Computed values

Experimentally, CsSn2Br5 (I4/mcm) has a volume of 34.36 Å³/atom (diffraction). With DFT-r2SCAN, we obtain for tetragonal CsSn2Br5 [I4/mcm] a volume of 36 Å³/atom.
Calculations on the orthorhombic TaNbWSi6 (100) surface [Fmm2] (9.2 Å thick film) with DFT-PBEsol yield a specific surface energy of 2.3 J m⁻².
Calculations on the orthorhombic In2CrTeO8 (010) surface [Cmmm] (3.4 Å thick film) with MS0 yield a maximum local spin moment of 1.967 μ_B.
With optB88-vdW, we obtain for tetragonal TiNb2As [I-4] a density of electronic states g(E) within roughly 0.4 eV on either side of the Fermi level of 0.844 states/eV per atom.
Calculations on a neutral Sn-on-S antisite in PbSnSSe [P2/m] (32-atom cell, from the pure elements) with DFT-HSE06 (remark: doubtful: it includes the strain energy of another functional's geometry) yield a defect formation energy of 2.2 eV.
With DFT-HSE06, we obtain for K2SrZn2Se3S [Cm] a ρ of 3.640 g/cm3, a mean nearest-neighbour distance of 2.710 Å, a unit-cell edge length a of 16.25 Å, a unit-cell parameter b of 4.164 Å, a c of 8.449 Å and a β (conventional cell) of 115.5 deg.
Calculations on a neutral Co-on-Si antisite in Sc2CoSi2 [P4/mbm] (30-atom cell) with DFT-PBEsol yield a density of electronic states g(E) within roughly 0.4 eV on either side of the Fermi level of 0.779 states/eV per atom, a spin polarisation near the Fermi level of -2.66 %, a total spin magnetic moment of the cell of 1.091 μ_B and a maximum local spin moment of 0.553 μ_B.
Calculations on the (11-20) surface of Mg2Pd3Sb [P-3m1] (6.8 Å film) with DFT-r2SCAN yield a specific surface energy of 0.9 J m⁻².